Task: estimate the r2SCAN+SOC result for TiGe (F-43m).
Answer: calculated E$_{g}$^dir 0.375 eV

Q: What does PBE+D3(BJ) give for AgSbOTe (P3m1, #156) (under 6 GPa)?
A: The atomic volume is 18.8 Å³/atom.

Q: What does HSEsol give for ordered Sc$_{0.5}$Al$_{0.5}$N (P3m1, #156)?
A: The calculated bandgap energy is 4.50 eV.

Q: What does DFT-PBE give for Zr5CuPb3 (P63/mcm) (at 2 GPa)?
A: The frequency of the lowest Γ-point optical mode (negative values denote imaginary frequencies) is 42.45 1/cm.

Q: What does PET-MAD-S 1.6 (machine-learned potential) give for Ta$_{5}$NbN$_{6}$ (Cm, #8) (+1% axial strain in the [100] direction)?
A: The atomic volume is 11.5 Å³/atom.

Q: What does DFT-PBE give for brookite TiO$_{2}$ (Pbca, #61)?
A: The atomic volume is 11.0 Å³/atom.
When it is measured, the volume is 10.72 Å³/atom (diffraction).

Q: What does PET-OMat-S (machine-learned potential) give for RuIr$_{2}$Si$_{6}$ (I4/mmm, #139)?
A: The atomic volume is 15.6 Å³/atom.

Task: estimate the DFT (r2SCAN) result for CaCuP (P63/mmc).
Answer: atomic volume 18.4 Å³/atom

Q: What does DFT-PBE give for alpha-quartz SiO$_{2}$ ([0001] axis strained by -3.6%, remaining dimensions unchanged) (remark: without LO-TO splitting)?
A: The highest optical phonon frequency at Γ is 1127 1/cm.
Experimentally, unstrained SiO2 (P3221) has a highest zone-centre phonon of 1157 cm⁻¹ (1.5 K, infrared reflectivity fit).

Q: What does PET-OMAD-S (machine-learned potential) give for Cu6Al5 (C2/c) (+1% biaxial strain in the (001) plane)?
A: The strain energy E$_{s}$ is 1.026 meV per atom and the mean biaxial stress (tension positive) is 1.163 GPa.

Task: estimate the DFT (r2SCAN) result for TaC (P3m1, #156).
Answer: electronic density of states near the Fermi level (within about 0.2 eV) 0.695 states/eV per atom

Task: estimate the DFT-PBE result for In$_{4}$NP$_{2}$Sb (P$\bar{4}$m2, #115) (sheared by +6.75% between the [001] and [100] axes).
Answer: strain energy E$_{s}$ 11.46 meV per atom and shear stress 2.103 GPa

Q: What does DFT-PBEsol give for TaW2CuAl7 (Cm)?
A: The calculated bandgap energy is 0.00 eV.

Q: What does optB86b-vdW give for SiC (P6$_{3}$/mmc, #194) (remark: doubtful: it includes the strain energy of another functional's geometry)?
A: The energy difference ΔE with respect to the R3m phase is 6.22 meV per atom.

Q: What does optB88-vdW give for GaAlAsSb (P3m1, #156) ((0001) in-plane biaxial strain of +2%, no out-of-plane cell relaxation)?
A: The strain energy E$_{s}$ is 8.864 meV per atom and the mean biaxial stress (tension positive) is 2.479 GPa.

Task: estimate the DFT (LDA) result for CdZn5Te6 (P3m1).
Answer: atomic volume 27.9 Å³/atom